1. tetragonal Fe2Pt3Pd3 (space group P4mm), -1.5% biaxial strain in the (001) plane: PET-OMat-S (machine-learned potential) strain energy 4.651 meV/atom, half-trace of the in-plane stress tensor (compression negative) -3.424 GPa
2. cubic Ce3Ga (space group Pm-3m), at 1 GPa: DFT-LDA (remark: without LO-TO splitting) highest optical phonon frequency at Γ 150 cm^-1
3. DyTiSi (space group P4/nmm): DFT (PBE) magnetization M 1.56 μ_B/atom
4. orthorhombic ordered Ga0.75Al0.25As (space group Amm2), +2.25% shear strain between [100] and [010]: HSE06 hybrid DFT computed band gap 1.30 eV [experimental value: Ga0.75Al0.25As (alloy, F-43m): band gap 1.81 eV (film, 300 K, direct, reflectivity)]
5. orthorhombic HfRuTiN3 (space group Imm2): DFT (PBE) computed band gap 0.00 eV
6. monoclinic Cd2Hg2SeTe3 (space group Pm): Stillinger-Weber (force field) (remark: without LO-TO splitting) highest optical phonon frequency at Γ 217 cm^-1
7. orthorhombic AgBiSCl2 (space group Cmcm): PBEsol+D3(BJ) computed band gap 0.87 eV
8. rhombohedral MnCo4 (space group R-3m): DFT (PBEsol) (remark: doubtful) magnetization M 0.74 μ_B/atom
9. tetragonal HfSn3O8 (space group I-42m): DFT (PBEsol) computed band gap 1.77 eV
10. orthorhombic ordered Cd0.5Zn0.5S (space group Ima2): MACE-MPA-0 (machine-learned potential) ΔE relative to the P-4m2 configuration 7.838 meV/atom
11. hexagonal CaInAs (space group P63/mmc): DFT-LDA computed band gap 0.00 eV
12. open-framework silicon (Si24), -1.5% biaxial strain in the (001) plane: SCC-DFTB (tight binding) lowest q = 0 optical phonon frequency ν_opt (minus sign if imaginary) 61.64 cm^-1
13. Cs2NaYCl6 (space group Fm-3m), at 1 GPa: DFT (PBEsol) conduction-band effective mass 1.21 mₑ
14. orthorhombic Cr3Hf2ZrN6 (space group Amm2), at 12 GPa: rSCAN magnetization M 0.66 μ_B/atom
15. Hf9Mn4P (space group P63/mmc): DFT (PBE) highest spin moment of any atom 1.170 μ_B
16. monoclinic InS (indium monosulfide) (space group C2/m): PBE+D3(BJ) (remark: without LO-TO splitting) highest optical phonon frequency at Γ 290 cm^-1 [experimental value: InS (Pnnm): highest zone-centre phonon 317.6 cm⁻¹ (single crystal, 300 K, Raman scattering)]